Simulation summary

## Pb3Cd2S3Te2 (space group #160), uniaxial strain ∥ [1-100]: +3%, transverse dimensions constant
r2SCAN results
electron effective mass: 0.27 m_e

## FeCo4Ga3 (space group Pmmm)
MACE-MPA-0 (machine-learned potential) results
shear modulus (Hill average): 84.95 GPa
Young's modulus (Hill average): 220.6 GPa
Poisson's ratio (Hill average): 0.298
longitudinal speed of sound in a polycrystal: 5.824 km/s
transverse speed of sound in a polycrystal: 3.122 km/s
elastic Debye temperature: 454.4 K

## Nb (space group Im-3m), -2% uniaxial strain along [001]
rev-vdW-DF2 results
density of states within about 0.2 eV of the Fermi level: 1.549 states/eV per atom
mean Fermi velocity: 5.488 10⁵ m/s
energy relative to the unstrained cell: 3.293 meV/atom
uniaxial stress, positive in tension: -2.993 GPa

## PbGe3Si14C2 (space group Pm), -2% biaxial strain in the (100) plane
r2SCAN results
energy relative to the unstrained cell: 9.883 meV/atom
mean in-plane stress, positive in tension: -4.054 GPa

## Li2GeTe3 (space group P1)
PBEsol results
volume: 27.3 Å³/atom

## B2PN (space group #187), Pmm2 ordering, 0% unlike pairs
r2SCAN+rVV10 results
energy relative to the Amm2 order: 406.2 meV/atom

## KNiAu3C6N6 (space group #149)
BEEF-vdW results
largest spin moment on one atom: 1.616 μB

## MnIrO4 (space group P2/m)
mBEEF results
remark: doubtful
density of states within about 0.2 eV of the Fermi level: 0.363 states/eV per atom
spin polarisation near the Fermi level: 58.16 %
largest spin moment on one atom: 3.003 μB

## NiAu3In (space group #107)
r2SCAN results
lattice constant a: 3.131 Å
lattice constant c: 17.24 Å
density: 15.02 g/cm³
mean distance to the nearest neighbour: 2.753 Å
shortest distance from In to its first shell of neighbours: 2.932 Å
longest distance from In to its first shell of neighbours: 3.785 Å

## MnIrCoPb (space group F-43m)
r2SCAN results
elastic constant C12: 139.8 GPa
elastic constant C44: 79.56 GPa
largest spin moment on one atom: 3.841 μB
Poisson's ratio (Hill average): 0.352
longitudinal speed of sound in a polycrystal: 4.061 km/s
transverse speed of sound in a polycrystal: 1.939 km/s

## CaCN2 (calcium carbodiimide) (space group #194)
r2SCAN results
hole mass (harmonic mean over directions): 0.881 m_e
shear modulus (Hill average): 18.19 GPa
Young's modulus (Hill average): 50.54 GPa
elastic constant C11: 104.3 GPa
elastic constant C12: 40.45 GPa

## C4H12I4N2 (space group #2)
GW (G₀W₀@r2SCAN) results
computed smallest direct gap: 3.971 eV

## MnAg3 (space group #221), constrained to the MnPt3 lattice
r2SCAN results
magnetic moment: 1.09 μB/atom

## Co2Ag3Al3 (space group #123)
PBEsol+SOC results
magnetic moment: 0.11 μB/atom

## Pd2Cu2Ag3 (space group #8), +3% (010) biaxial strain, out-of-plane dimension fixed
r2SCAN results
density of states within about 0.2 eV of the Fermi level: 0.294 states/eV per atom
energy relative to the unstrained cell: 20.49 meV/atom
mean in-plane stress, positive in tension: 6.874 GPa

## Na3CrI6 (space group #163)
PET-OMat-S (machine-learned potential) results
formation energy: -1.02 eV/atom

## InSnBi (space group #215)
TM results
remark: doubtful: it includes the strain energy of another functional's geometry
formation energy: 0.12 eV/atom

## Au3Te6BrCl2 (space group P1)
HSE06 results
formation energy: -0.25 eV/atom

## VFePd4 (space group Cmmm)
PBEsol results
remark: doubtful
formation energy: -0.21 eV/atom

## NbVNi4 (space group #59)
vdW-DF-cx results
density of states within about 0.4 eV of the Fermi level: 0.837 states/eV per atom

## Nb2CoRu3 (space group #65)
PBEsol results
density of states within about 0.2 eV of the Fermi level: 0.901 states/eV per atom

## LiAs3O8 (space group C2/m), +3% biaxial strain in the (001) plane, other dimensions held
PBEsol results
remark: doubtful
hole mass (harmonic mean over directions): 3.477 m_e

## Ba4Mo2SO7 (space group #12)
r2SCAN+rVV10 results
volume: 16.6 Å³/atom

## CaLaAg2Pb2 (space group P-3m1)
r2SCAN results
volume: 26.6 Å³/atom

## MoNi9As2 (space group #123)
MACE-MPA-0 (machine-learned potential) results
bulk modulus: 178 GPa

## TiSe2 (titanium(IV) selenide) (space group #186), under biaxial strain of +1.6% in the (0001) plane
rev-vdW-DF2 results
volume: 22.3 Å³/atom
observed: unstrained TiSe2 (P-3m1): volume = 21.80 Å³/atom (diffraction)

## CsZn4Bi3 (space group P4/mmm)
HSE06 results
computed band gap: 0.00 eV

## SrCu2SiS4 (space group #112)
GLLB-SC results
electron effective mass: 0.29 m_e

## VSTe (space group #10)
PBEsol results
remark: doubtful: it includes the strain energy of another functional's geometry
formation energy: -0.62 eV/atom

## GaAlP2 (space group P-4m2), at 2 GPa
r2SCAN results
electron effective mass: 0.40 m_e

## ordered Mg0.2Zn0.8S0.2Te0.8 (space group #119)
PBEsol results
volume: 27.0 Å³/atom

## Ag2HgGeSSe3 (space group #8)
PET-OMAD-S+D3(BJ) (machine-learned potential) results
shear modulus (Hill average): 12.44 GPa
Young's modulus (Hill average): 34.22 GPa
Poisson's ratio (Hill average): 0.375
longitudinal speed of sound in a polycrystal: 3.067 km/s
transverse speed of sound in a polycrystal: 1.373 km/s
elastic Debye temperature: 160.2 K